formula; symmetry; case; functional; remark; result; lab value
Mg2GeO4; Imma; -; DFT (PBEsol); without LO-TO splitting; highest phonon wavenumber at q = 0 (without LO–TO splitting) 688 cm⁻¹; Mg2GeO4 (Fd-3m): highest zone-centre phonon 777 cm⁻¹ (powder, Raman)
AlGaZn; F-43m; -; r2SCAN meta-GGA; -; "min. optical phonon freq. at Γ (imag. as negative) 162.2 cm⁻¹; electron-phonon coupling constant λ 0.565; electron MFP at 300 K 10.84 nm"; -
MgNb2O6; C2/m; -; r²SCAN+D3(BJ); doubtful; CBM effective mass 1.50 m₀; -
SnCuAuMg; F-43m; on the lattice of MgNiCuSn; BEEF-vdW; -; computed E_gap 0.00 eV; -
Pb2O3; P21/c; -; MACE-MPA-0 (machine-learned potential); -; ΔE_f -1.13 eV atom⁻¹; formation enthalpy -491.7 kJ/mol (298 K)
SbGa3P4; P3m1; -; HSE06 hybrid DFT; -; ΔE_f -0.19 eV atom⁻¹; -
AuCa2N; R-3m; -; PBEsol on HSE06 bands + SOC; -; "one-third of the trace of the electron mobility tensor at 300 K 586.4 cm2/V·s; basal-plane electron mobility at 300 K 746.7 cm2/V·s; c-axis component of the electron mobility tensor at 300 K 265.8 cm2/V·s"; -
Al3GaSiO8; Cm; -; r²SCAN+D3(BJ)-ATM; -; "direction-averaged optical dielectric constant 3.037; long-wavelength index of refraction (isotropic average) 1.743"; -
Au2S; Pn-3m; +1.6% uniaxial strain along [111], other dimensions held; TASK; -; computed E_gap 3.01 eV; -
In4GeSb2Te; I-42m; -; PBEsol+D3(BJ); -; average volume per atom 32.9 Å³ per atom; -
Sn2CdPbSb4; I-4; +1.6% biaxial strain in the (001) plane, other dimensions held; PET-OMat-S (machine-learned potential); without LO-TO splitting; highest phonon wavenumber at q = 0 (without LO–TO splitting) 150 cm⁻¹; -
ZnLiSbO4; I-4; -; AM05; without LO-TO splitting; highest phonon wavenumber at q = 0 (without LO–TO splitting) 688 cm⁻¹; -
ZnPb2Sn2Te5; Imm2; -; DFT (PBEsol); -; density of states within about 0.2 eV of the Fermi energy 0.152 states/eV per atom; -
Ag2HgSiTe4; Pmn21; -; MACE-MPA-0 (machine-learned potential); -; min. optical phonon freq. at Γ (imag. as negative) 24.65 cm⁻¹; -
Sr2SbSnAs; P21/m; -; DFT (PBEsol); doubtful; "direction-averaged optical dielectric constant 11.99; directionally averaged lattice thermal conductivity κ_L at 300 K 1.403 W/m·K; orientation-averaged phonon thermal conductivity at 300 K for isotopically pure material 1.406 W/m·K; long-wavelength index of refraction (isotropic average) 3.463"; -
CdZnGe2Sb4; I-4; -; DFT (PBEsol); -; min. optical phonon freq. at Γ (imag. as negative) 38.68 cm⁻¹; -